| Crystal | Symmetry | System | measured | Theory | Remark | Average volume per atom [Å^3/atom] |
|---|---|---|---|---|---|---|
| Ga₂CuRh₂MnTi₂ | No. 115 | - | - | mBEEF | - | 13 |
| Hg₂STe | No. 160 | - | - | rev-vdW-DF2 | - | 32 |
| SrBiF6 | R-3m | at 8 GPa | - | DFT-LDA | - | 13 |
| C2ZnN2 | I-42d | - | - | MACE-MPA-0+D3(BJ) (machine-learned potential) | doubtful: it relaxed to a cell whose proportions differ from the given one's by over 8% | 20 |
| BiBa₂Li₂Sb | No. 74 | -2% isotropic strain within the (001) plane | - | GGA-PBEsol | - | 30 |
| HgPtBa₂N | No. 123 | - | - | BEEF-vdW | - | 27 |
| C₆HF₅O | No. 9 | uniaxial [100] strain of -1% | unstrained C6HF5O (Cc): volume 12.02 Å³/atom (292 K, diffraction) | rVV10 | - | 11 |
| PdCo₂TiSi₄ | No. 6 | - | - | GGA-PBEsol | - | 13 |
| CuNi₃Fe₂ | No. 123 | -1.5% isotropic strain within the (110) plane | - | GGA-PBEsol | - | 11 |
| LaAu₅S₄ | No. 2 | - | - | PET-MAD-S 1.6 (machine-learned potential) | - | 24 |
| BaAgCuBi2 | P4/nmm | - | - | r²SCAN | - | 27 |
| TaLi₂O₃ | No. 15 | - | - | SevenNet-l3i5 (machine-learned potential) | - | 9 |
| Hg₃MgSe₃Te | No. 156 | +3% isotropic strain within the (112̄0) plane | - | MS0 | - | 31 |
| C₅H₁₀N₂O₂ | No. 15 | - | - | HSE06+D3 | - | 7 |
| MnLa₂O₄ | No. 139 | - | - | GGA-PBEsol | - | 13 |
| C₁₀H₁₈Br₂N₄S₂Sn | No. 2 | uniaxial [010] strain of -2.4% | unstrained C10H18Br2N4S2Sn (P-1): volume 11.75 Å³/atom (293 K, diffraction) | r²SCAN+D3(BJ) | doubtful: the cells may differ in a second way, such as a distortion that only some of them made, so their differences needn't come from the stated change | 11 |
| Ni₆Ti₇ | No. 166 | -0.75% isotropic strain within the (0001) plane | - | HSE | - | 13 |
| Ca3In3Sn2VO14 | P321 | - | - | PET-OMAD-S+D3(BJ) (machine-learned potential) | - | 14 |
| CuAl3P2S2 | P-4m2 | - | - | MACE-MPA-0 (machine-learned potential) | - | 20 |
| SnIn₃Pt₄ | No. 139 | - | - | r²SCAN | - | 18 |
| Zn₂Pb₃S₂Te₃ | No. 44 | - | - | BEEF-vdW | - | 36 |
| Pd₂Pt₂Ba₂Sb₃ | No. 119 | - | - | PET-OMat-S (machine-learned potential) | - | 26 |
| modified-fluorite RuO₂ | - | - | RuO2 (P42/mnm): volume 10.45 Å³/atom (diffraction) | MACE-MPA-0 (machine-learned potential) | - | 10 |
| CuY | No. 63 | - | - | optB88-vdW | - | 22 |